1T-HfSe2 (P-3m1), sheet, 3 layers by PBEsol → electron affinity 5.2 eV
Au₂In₃Sn (R3̄m, rhombohedral), (101̄1) slab, film thickness 12.0 Å by vdW-DF-C09 (remark: doubtful: it includes the strain energy of another functional's geometry) → surface energy 0.9 J/m²
TiW (Cmmm, orthorhombic), (010) slab, film thickness 4.5 Å by r2SCAN → density of states within about 0.2 eV of the Fermi level 1.817 states/eV per atom
ordered W₀.₅Mo₀.₅Al₅ (P312, trigonal), Si_Al (site 2 of 5), 1-in-30 replacement by PBEsol → substitution energy 0.4 eV
Ti₂NP (R3̄m, rhombohedral) by PET-OMAD-S (machine-learned potential) → energy of formation -1.5 eV per atom
CdMnCl₄, two-dimensional structure by PBE+U → largest spin moment on one atom 4.591 μB
gamma-TiCu (P4/nmm) by SCAN (remark: doubtful: it includes the strain energy of another functional's geometry) → energy of formation -0.2 eV per atom [measured: formation enthalpy -22.2 kJ/mol, or -0.115 eV/atom (powder, calorimetry)]
calcium diantimonide, (010)-cut slab, ca. 9 Å thick, outermost calcium exchanged for magnesium by PBE → density of states within about 0.2 eV of the Fermi level 0.424 states/eV per atom
In₂Al₃B₃N₈ (Pm, monoclinic) by PBEsol → mean electron mass 0.32 electron masses
BaPb3 (R-3m), (0001) surface, 5.7 Å film by LDA → calculated band gap 0.0 eV [measured: bulk BaPb3 (R-3m): band gap 0 eV (a metal, no gap)]
ordered In₀.₂Ga₀.₄Al₀.₄Sb (Cm, monoclinic), neutral In_Al (site 1 of 2), 30 atoms per supercell by HSE03 → calculated widest gap near the Fermi level 0.422 eV, calculated gap between filled and empty levels 0.422 eV
thortveitite-type indium germanate, (110) slab, film thickness 10.6 Å by PBEsol → ionization potential 7.2 eV
carbon (R3̄m, rhombohedral), two-dimensional structure, 3L by rev-vdW-DF2 → cleavage energy 0.4 J/m²
L12 Fe3Pt (Pm-3m), (111) surface, 8.5 Å film by WC → density of states within about 0.2 eV of the Fermi level 1.287 states/eV per atom, spin polarisation near the Fermi level -53.40 %, largest spin moment on one atom 2.730 μB
ordered PtSe₀.₂₅S₁.₇₅ (P3m1, trigonal), two-dimensional structure, number of layers: 1 by PBE+D3(BJ) (remark: doubtful) → ionization potential 6.3 eV
In₂GeSiO₇ (Cm, monoclinic), neutral Va_O (site 5 of 5), vs. pure elements, 33 atoms/cell by revPBE (remark: doubtful: it includes the strain energy of another functional's geometry) → defect formation energy 2.8 eV
In₅GaP₆ (P3m1, trigonal), neutral Ga_In (site 3 of 5), vs. pure elements, 36 atoms/cell by rSCAN (remark: doubtful: it includes the strain energy of another functional's geometry) → defect formation energy -0.1 eV
AuNiSb₂ (P3̄m1, trigonal), (112̄0) slab, film thickness 8.4 Å by PBE (remark: doubtful) → density of states within about 0.2 eV of the Fermi level 0.503 states/eV per atom
ordered AgBr₀.₅Cl₀.₅ (P4/mmm, tetragonal) by PBEsol → volume 22 Å³ per atom
ordered Ga₀.₅Al₀.₅BN₂ (P3m1, trigonal) by PBE → mean electron mass 0.48 electron masses
CaHfO₂Te (I4mm, tetragonal), (100) slab, film thickness 3.8 Å by HSEsol → calculated smallest direct gap 2.420 eV
ordered AlP₀.₅As₀.₅ (P3m1, trigonal), (112̄0) slab, film thickness 5.9 Å by PBE → surface energy 0.8 J/m²
Pd2Ga (Pnma), (010) surface, 4.1 Å film by PET-OMat-S (machine-learned potential) → surface energy 1.3 J/m²
1T-tantalum disulfide (P3̄m1, trigonal), two-dimensional structure, number of layers: 1 by revPBE → density of states within about 0.2 eV of the Fermi level 0.492 states/eV per atom